Computed values

When MnP4 (monoclinic 8-layer (8L), C2/c) is measured, the band gap is 0.28 eV (single crystal, thermal gap, twice the resistivity activation energy, resistivity vs temperature). PBEsol with ACBN0's U's predicts that 2-MnP4 (P-1) (on the r2SCAN structure) has a computed bandgap energy of 0.94 eV. In the lab, KHF2 (I4/mcm) shows a highest zone-centre phonon of 1450 cm⁻¹ (infrared absorption between 90 and 293 K). vdW-DF3-opt2 predicts that alpha-potassium acid fluoride (No. 140) (remark: without LO-TO splitting) has a top zone-centre optical mode of 1477 cm⁻¹. As measured, CsSmCdSe3 (Cmcm) has a volume of 31.66 Å³/atom (153 K, diffraction). SCAN predicts that CsSmCdSe3 (cesium samarium cadmium selenide) (No. 63) has a cell volume per atom of 32.5 Å3/atom. LAK gives Eu3S4 (trieuropium tetrasulfide) (No. 220) a net magnetic moment μ of 2.71 Bohr magnetons per atom. r²SCANh gives LaIr3 intermetallic (No. 166) a net magnetic moment μ of 0.00 Bohr magnetons per atom. Measurements on BiFeO3 (R3c) find a bulk modulus of 100 GPa (powder, synchrotron XRD in a diamond anvil cell at room temperature). BEEF-vdW, Reuss's bound, as under hydrostatic pressure gives rhombohedral bismuth iron oxide (No. 161) a compression modulus of 82 GPa. Experiment gives SbO2 (Pna21) a band gap of 3.26 eV (powder, UV-vis absorption at room temperature). optB88-vdW gives cervantite (antimony dioxide) a computed direct band gap of 2.05 eV. In experiments on CsDyCdSe3 (Cmcm), the band gap is 2.51 eV (single crystal, (001) face). G0W0 from HSE06 gives CsDyCdSe3 (cesium dysprosium cadmium selenide) (No. 63) (based on the r²SCAN-rVV10 crystal structure) (remark: 4f levels left out) a computed direct band gap of 3.88 eV. Measurements on Na2ZnSn2S6 (Fdd2) find a = 12.951, b = 23.58, c = 7.285 Å (293 K, diffraction, on the paper's own axes). AM05 gives Na2ZnSn2S6 (Fdd2) a unit cell dimension a of 13.040 angstrom, a cell length b of 23.724 angstrom and a unit-cell parameter c of 7.384 angstrom. r²SCAN0 gives tetragonal BaO2 (I4/mmm) a computed direct band gap of 4.74 eV. revPBE+D3 predicts that SrMn2As2 (strontium manganese arsenide) (No. 164) has an E_f of -0.56 eV per atom. CAM-B3LYP gives CaNb2O6 (Pbcn) (on the r2SCAN structure) a computed bandgap energy of 8.58 eV. DFT (PBE) predicts that KEuPSe4 (P21/m) has an E_f of -0.99 eV per atom. Measurements on InLa4SbS9 (P41212) find a volume of 24.90 Å³/atom (293 K, diffraction). BLYP predicts that InLa4SbS9 (No. 92) has a cell volume per atom of 27.7 Å3/atom. Measurements on Tl4PbTe3 (I4/mcm) find a = 8.84, c = 13.06 Å (tetragonal). LAK predicts that Tl4PbTe3 (thallium lead telluride) (No. 140) has a unit cell dimension a of 9.263 angstrom and a unit-cell parameter c of 13.933 angstrom. OFR2 predicts that CdSiP2 (I-42d) (remark: without LO-TO splitting) has a top zone-centre optical mode of 473 cm⁻¹.